Calculated properties

La₄NaS₅ (#87); r2SCAN+U; shear modulus 38 GPa; Young's modulus 97 GPa
BaCu2V2O8 (I-42d); r2SCAN+U; calculated least direct gap 2.19 eV
As₄Ba₂Fe₂O₁₁ (#140); r2SCAN+U; largest atomic moment 3.72 μB; magnetisation 0.00 T; lead of parallel spins over the best other order -178 meV per magnetic atom
Bi₄O₄Se₃ (#8); HSE06; calculated band gap 1.26 eV
sodium metathioborate (#167); r²SCAN; energy of formation -0.91 eV per atom
CuGa₃P₂Se₂ (#115); HSE06; calculated least direct gap 1.55 eV; density 4.81 g/cm³; energy above competing phases 9 meV/atom
O₁₀Sn₄Ti (#113); r2SCAN, harmonic; lowest optical phonon at Γ (negative if imaginary) by r2SCAN 38 cm⁻¹; highest phonon at Γ without the LO shift by r2SCAN 773 cm⁻¹; lowest phonon among the waves that double the cell (negative if imaginary) by r2SCAN 19 cm⁻¹; most imaginary phonon (negative, or 0 if there is none) by r2SCAN 0 cm⁻¹; top of the phonon spectrum by r2SCAN 777 cm⁻¹; mean phonon frequency by r2SCAN 383 cm⁻¹
Hf₃KTe₆ (#12); r²SCAN; spin polarisation of the current, negative for the minority spin 0.00 %; lowest plasma frequency of any direction 0.29 eV; highest plasma frequency of any direction 3.00 eV; resistivity times mean free path 41.2 10⁻¹⁶ Ω m²; resistivity times mean free path, along the best axis 27.5 10⁻¹⁶ Ω m²; root-mean-square Fermi velocity 4.92 10⁵ m/s
Mg2Si (Fm-3m), temperature: 300; Boltzmann equation in the hybrid HSE06; mean lattice thermal conductivity at 300 K by the Boltzmann equation in HSE06 11.63 W/(m K); lattice thermal conductivity in its worst direction at 300 K by the Boltzmann equation in HSE06 11.63 W/(m K); ratio of the best direction's lattice thermal conductivity to the worst's at 300 K by the Boltzmann equation in HSE06 1.00; mean width of the phonons, as a share of their frequency, at 300 K by the Boltzmann equation in HSE06 1.50 %; share of the lattice thermal conductivity that is tunnelling between modes at 300 K by the Boltzmann equation in HSE06 1.00 % [measured: thermal conductivity 8.2 W/(m K) (300 K)]
wurtzite magnesium telluride; r²SCAN; lattice thermal conductivity in its best direction at 300 K by the Boltzmann equation in r2SCAN 18.24 W/(m K)
Ba₂PtZn (#160); r²SCAN; bulk modulus 19 GPa
CdBeTe2 (P-4m2); r2SCAN+rVV10; density 5.57 g/cm³; energy above competing phases 57 meV/atom; cohesive energy 2.99 eV/atom
Li2ZnSnS4 (Pc); r2SCAN+rVV10; volume 21.1 Å³ per atom
InRhTb (#189); r²SCAN; energy of formation -0.85 eV per atom
B₂BaRh₂ (#139), (001) face; r²SCAN; work function 2.10 eV
NP₂Zr₆ (#189); r²SCAN; calculated band gap 0.00 eV
TlHo5Te4 (I4/m); r²SCAN; volume 28.9 Å³ per atom
Ga8SiO14 (Pmc21); r2SCAN with independent particles and HSE06's gap, where absorption reaches 1 per μm (remark: 0.45 eV above the gap); photon energy at which absorption reaches 1 per μm 4.51 eV
Ir₂OY₆ (#14); r²SCAN; energy of formation -1.22 eV per atom
Sc2IrIn (Fm-3m), spin-orbit: if heavy; Eliashberg theory (on r2SCAN's linear response, with PBEsol's spin-orbit correction); superconducting temperature by isotropic Eliashberg theory in r2SCAN, with any correction for spin-orbit coupling 0.8 K; superconducting temperature by anisotropic Eliashberg theory in r2SCAN, with any correction for spin-orbit coupling 0.8 K; electron-phonon coupling λ in r2SCAN, with any correction for spin-orbit coupling 0.53; logarithmic mean energy of the phonons that couple in r2SCAN, with any correction for spin-orbit coupling 7.9 meV; Sommerfeld coefficient γ in r2SCAN, with any correction for spin-orbit coupling 6.62 mJ/(mol K²); London penetration depth without defects in r2SCAN, with any correction for spin-orbit coupling 70 nm
InNbNi₂O₆ (#146), gap: HSE06, wavelength: 589, thickness: 500; r2SCAN+U with independent particles and HSE06's gap; spread of the onset of absorption between polarisations 0.04 eV; absorption coefficient at 589 nm 0.00 per μm; limiting solar efficiency of a film 500 nm thick 0.0 %; electronic permittivity by independent particles 4.64; Abbe number 25.0
molybdenum sulfoselenide (#164), (0001) face; r2SCAN+D4; ionization potential 4.84 eV
Ag2MgGeO4 (Pc), (10-1) surface; r²SCAN (remark: may be polar); surface energy 0.94 J/m²
Co3Ga2Ge (Cmmm); r²SCAN; energy of formation -0.10 eV per atom
In₆La₅Sr (#71); r²SCAN; net moment 0.00 μB per atom
N₄Sc₃Zr₂ (#166), (101̄7) face; r²SCAN; work function 2.66 eV
In5As3Se3 (Pmm2), (100) surface; r2SCAN+rVV10; surface energy 0.60 J/m²
S₃SbSc₄ (#194), (202̄3) face; r²SCAN; surface energy 0.94 J/m²
L21 Ag₂InSc; r²SCAN; spin polarisation of the current, negative for the minority spin 0.00 %; lowest plasma frequency of any direction 4.74 eV; highest plasma frequency of any direction 4.74 eV; resistivity times mean free path 15.2 10⁻¹⁶ Ω m²; resistivity times mean free path, along the best axis 15.2 10⁻¹⁶ Ω m²; resistivity times mean free path, along the worst axis 15.2 10⁻¹⁶ Ω m²
BaCo2N2 (I4/mcm); r2SCAN+rVV10; shear modulus 29 GPa; Young's modulus 79 GPa
CuGeAsTe (Pmn21); HSE06; net moment 0.00 μB per atom
GeRb₂S₃ (#12); Boltzmann equation in the hybrid HSE06; mean width of the phonons, as a share of their frequency, in HSE06 at 300 K 8.3 %